Calculated properties

* sodium chloride NaCl: r2SCAN meta-GGA calculated minimum direct band gap 6.025 eV [expt.: band gap 8.77 eV (direct)]
* LiScF4 [R-3m]: rSCAN calculated minimum direct band gap 6.650 eV
* As1 Ca1 I1 Sr1 [Pmm2], (001) plane strained biaxially by -0.5%: r2SCAN meta-GGA calculated minimum direct band gap 1.427 eV
* monoclinic KO$_{3}$Cl [P2$_{1}$/m]: TPSS calculated minimum direct band gap 5.723 eV [expt.: band gap 8.0 eV (reflection and photoemission yield spectra)]
* half-Heusler TiPdSn: optB88-vdW calculated minimum direct band gap 1.159 eV
* YGa3N4 [Pc], on the lattice of InGa3N4: vdW-DF-cx calculated minimum direct band gap 2.056 eV
* S2 Se3 Te1 Zn6 [Cm], ε = -3.6% along [010], all other strain components zero: HSE06@PBE calculated minimum direct band gap 1.958 eV
* cadmium tin oxide CdSn$_{5}$O$_{6}$ [Cmm2]: HSE06 hybrid DFT (remark: doubtful: the step to a band edge, which was taken from another method's bands, may not hold here) calculated minimum direct band gap 1.237 eV
* W2MoSi6 [C222], -0.5% biaxial strain in the (001) plane: PBE0 calculated minimum direct band gap 1.786 eV
* titanium chloride TiCl$_{4}$ [P2/c]: PBE+D3(BJ) calculated minimum direct band gap 2.426 eV
* YLuAl2O6 [P-3m1], -2% biaxial strain in the (10-10) plane: PBE0@PBE calculated minimum direct band gap 6.665 eV
* Bi2 In3 Sb2 Sc1 Te12, 2D sheet, strained +3% along both in-plane axes: HSEsol calculated minimum direct band gap 0.582 eV